DFT results

Crystal & Symmetry & Case & Theory & Result & experiment \\
\hline
Ti$_{3}$Mo$_{2}$Ni & P4/mmm, #123 & $\mathrm{Zr_{Ti}}$ center (14-fold site), 8.33% Zr substitution & r²SCAN & cell length a 3.146 angstrom; c 9.210 angstrom; mean dopant-site bond length (CN = 14) 2.918 angstrom; relative change in mean atomic volume 1.612 % & - \\
MgCd$_{3}$Zn$_{2}$S$_{6}$ & P31m, #157 & - & HSE & cell length a 6.973 angstrom; c 6.593 angstrom; theoretical density 4.095 g/cc; average nearest-neighbor distance 2.418 angstrom; shortest interatomic distance d$_{min}$ 2.351 angstrom & - \\
LiWF$_{6}$ & Fm-3m, #225 & $\mathrm{O_{F}}$ center, 1-in-24 replacement & GGA-PBEsol & cell length a 7.827 angstrom; mean dopant-site bond length (CN = 2) 1.923 angstrom; relative change in mean atomic volume -0.056 % & - \\
ZrPd$_{2}$Au & I4/mmm, #139 & $\mathrm{Cu_{Pd}}$ center, 1-in-16 replacement & r²SCAN & cell length a 4.046 angstrom; c 8.138 angstrom; mean dopant-site bond length (CN = 12) 2.847 angstrom; relative change in mean atomic volume -0.369 % & - \\
Cd$_{3}$ZnS$_{3}$Te & P1, #1 & $\mathrm{Ag_{Cd}}$ center (site 2 of 6), 1-in-12 replacement & r²SCAN & cell length a 4.078 angstrom; b 9.513 angstrom; c 11.07 angstrom; mean dopant-site bond length (CN = 4) 2.638 angstrom; relative change in mean atomic volume -0.875 % & - \\
AgCu$_{3}$Al$_{3}$ & R3m, #160 & $\mathrm{Sn_{Al}}$ center (next to 3 Ag and 9 Al), 8.33% Sn substitution & r²SCAN & cell length a 2.778 angstrom; c 45.80 angstrom; mean dopant-site bond length (CN = 12) 2.874 angstrom; relative change in mean atomic volume 2.563 % & - \\
Sc$_{2}$In$_{3}$N$_{5}$ & R3m, #160 & - & r²SCAN & cell length a 3.507 angstrom; c 42.55 angstrom & - \\
Zn$_{2}$PN$_{3}$ & Cmc2$_{1}$, #36 & $\mathrm{Ge_{P}}$ center, 1-in-6 replacement & r²SCAN & cell length a 9.376 angstrom; b 5.473 angstrom; c 4.973 angstrom; mean dopant-site bond length (CN = 4) 1.837 angstrom; relative change in mean atomic volume 1.844 % & - \\
Y$_{3}$Sc$_{3}$RuBi$_{2}$ & P31m, #157 & - & r²SCAN & cell length a 7.971 angstrom; c 4.198 angstrom & - \\
Cs$_{3}$ReO$_{4}$ & Imm2, #44 & $\mathrm{Tc_{Re}}$ center, 1-in-4 replacement & HSE & cell length a 6.641 angstrom; b 9.476 angstrom; c 6.478 angstrom; mean dopant-site bond length (CN = 4) 1.799 angstrom; relative change in mean atomic volume -0.071 % & - \\
ThSi2-type YSi2 & I41/amd & Mg substituting for Si, 1 in 20 & r²SCAN & cell length a 4.007 angstrom; c 14.53 angstrom; mean dopant-site bond length (CN = 3) 2.464 angstrom; relative change in mean atomic volume 1.450 % & - \\
Na$_{2}$Nb$_{2}$Se$_{3}$Te & Cm, #8 & - & GGA-PBEsol & cell length a 6.182 angstrom; b 3.570 angstrom; c 15.27 angstrom; theoretical density 5.877 g/cc; average nearest-neighbor distance 2.708 angstrom; mean Nb–neighbor distance (6 nearest neighbors) 2.653 angstrom & - \\
Zr$_{5}$Te$_{4}$ & I4/m, #87 & $\mathrm{Re_{Zr}}$ center (12-fold site), 1-in-15 replacement & r²SCAN & cell length a 10.80 angstrom; c 3.864 angstrom; mean dopant-site bond length (CN = 12) 3.067 angstrom; relative change in mean atomic volume -1.497 % & - \\
Mn4C & Pm-3m & - & r²SCAN & cell length a 3.942 angstrom; theoretical density 6.285 g/cc; average nearest-neighbor distance 2.134 angstrom; mean C–neighbor distance (6 nearest neighbors) 1.971 angstrom & a = 3.873 Å (X-ray powder diffraction) \\
Cs2TcBr6 & - & (110) film, about 11 Å thick (on the ordered crystal's own axes) & GGA-PBEsol & cell length a 7.415 angstrom; b 10.49 angstrom; average nearest-neighbor distance 2.747 angstrom; distance between the outermost atomic planes 10.81 angstrom & - \\
Hf4PdCu & Cmmm & - & r²SCAN & cell length a 4.493 angstrom; b 11.27 angstrom; c 4.493 angstrom & - \\